Compound & Space group & Method & Result & experiment \\
\hline
strontium titanium oxide SrTiO$_{3}$ & P2$_{1}$/m, no. 11 & HSE & unit cell dimension a 5.814 angstrom; b-axis lattice constant 3.845 angstrom; cell parameter along the c axis 7.882 angstrom; volumetric mass density 3.717 g/cm3; mean distance to the closest neighbouring atom 1.948 angstrom; ∠(a, c) of the conventional cell 111.5 degrees & SrTiO3 (Pm-3m): density 5.13 g/cm³ (synthetic) \\
gold indium telluride AuInTe$_{2}$ & Pbcn, no. 60 & r²SCAN+D3(BJ) & unit cell dimension a 6.299 angstrom; b-axis lattice constant 13.03 angstrom; cell parameter along the c axis 6.241 angstrom & - \\
potassium sodium niobium selenide K$_{2}$NaNbSe$_{4}$ & I$\bar{4}$2m, no. 121 & r²SCAN & CBM effective mass 0.87 m0 & - \\
rock-salt PbSe & Fm-3m & GGA-PBEsol & Voigt–Reuss–Hill shear modulus 30.00 GPa; Young's modulus (Voigt–Reuss–Hill average) 75.87 GPa; stiffness matrix element C11 138.0 GPa; stiffness matrix element C12 11.56 GPa; stiffness matrix element C44 17.26 GPa; VRH Poisson's ratio 0.265 & shear modulus 25.3 GPa (300 K, from measured sound speeds, ultrasonic pulse-echo), Young's modulus 66.9 GPa (clausthalite), C11 123.7 GPa (rock salt, 298 K), C12 19.3 GPa (300 K), C44 16 GPa (cubic), Poisson's ratio 0.29 (300 K, ultrasonic pulse-echo) \\